Calculations on Fe5Co2Ni5 (C2/m) (+2.25% shear strain between [010] and [001]) with HSEsol yield a calculated bandgap of 0.0 eV.
With r2SCAN+rVV10, we obtain for C2H6Hg (P21/c) (at 1 GPa) a calculated bandgap of 4.2 eV.
Calculations on BiInZn3Se6 (No. 146) (constrained to the Zn3TlInSe6 lattice) with B3PW91 yield a calculated bandgap of 2.3 eV.
With HSE06 hybrid DFT, we obtain for β-Nb2C (+3.38% shear deformation between [11-20] and [1-100]) a calculated bandgap of 0.0 eV. As measured, unstrained NbC0.5 (alloy, orthorhombic) has a band gap of 0 eV (a metal, no gap).
With rev-vdW-DF2, we obtain for SnPbO2 (No. 59) (constrained to the BaSnO2 lattice) a calculated bandgap of 0.7 eV.
With vdW-DF-cx, we obtain for MnF3 (No. 221) (AFM, alternating (110) planes) a calculated bandgap of 0.0 eV.
Calculations on BaF2 (No. 194) (at 16 GPa) with DFT (PBEsol) yield a calculated bandgap of 5.7 eV. When BaF2 (Fm-3m) at ambient pressure is measured, the band gap is 10.5 eV.
With HSE06 hybrid DFT, we obtain for ordered BaSn0.25Ge0.75O3 (No. 1) (ε_biax = -1% in the (001) plane) a calculated bandgap of 4.7 eV.
Calculations on ordered Mg0.4Cd0.6S0.8Se0.2 (No. 119) (constrained to the Mg2Zn3S4Se lattice) with AM05 yield a calculated bandgap of 2.2 eV.
With HSE06 hybrid DFT, we obtain for MnTe (No. 129) (constrained to the CoTe lattice) a calculated bandgap of 0.0 eV. In experiments on unstrained MnTe (NiAs type, P63/mmc), the band gap is 1.27 eV.
With r2SCAN meta-GGA, we obtain for Cs2SnPbSe6 (P1) (+2% biaxial strain in the (001) plane, other dimensions held) a calculated bandgap of 0.6 eV.
Calculations on CuTiHf (No. 129) with MGGAC yield a calculated bandgap of 0.0 eV.
Calculations on V2Ag3LiK2O8 (No. 81) (ε_biax = +2% in the (001) plane) with evGW0@PBEsol yield a calculated bandgap of 3.4 eV.
With HSE06 hybrid DFT, we obtain for Cu15Pt (No. 187) a calculated bandgap of 0.0 eV.
With SCAN0, we obtain for Na2PbGeO4 (No. 23) a calculated bandgap of 5.0 eV.
Calculations on Sn2NaYS4 (No. 10) (constrained to the YAgSn2S4 lattice) with HSE06 hybrid DFT yield a calculated bandgap of 1.3 eV.
With r2SCAN meta-GGA, we obtain for Ni3Mg2Si Laves phase (-1% strain applied along the [0001] axis) a calculated bandgap of 0.0 eV.
Calculations on CuAgBaSb2 (No. 129) with HSE06 hybrid DFT yield a calculated bandgap of 0.0 eV.
Calculations on Cs3Au2I (C2/m) (Immm order) with HSE06 hybrid DFT yield a calculated bandgap of 3.3 eV.
Calculations on PbHg4Te5 (No. 166) (constrained to the Cd4PbTe5 lattice) with r2SCAN meta-GGA yield a calculated bandgap of 0.0 eV.
With HSE06 hybrid DFT, we obtain for AlCuF6 (No. 147) (ε_biax = -1.6% in the (0001) plane) (remark: doubtful) a calculated bandgap of 3.5 eV.
Calculations on Sn2K2O5 (No. 12) with TPSS yield a calculated bandgap of 1.5 eV.
With GW (G0W0 from r2SCAN), we obtain for wolframite-type MoNiO4 (ε_biax = -1% in the (001) plane) a calculated bandgap of 2.5 eV. Experiment gives unstrained MoNiO4 (P2/c) a band gap of 1.7 eV (polycrystal, 295 K, optical reflectance edge).
With MGGAC, we obtain for TaTi2C (No. 194) (at 15 GPa) a calculated bandgap of 0.0 eV.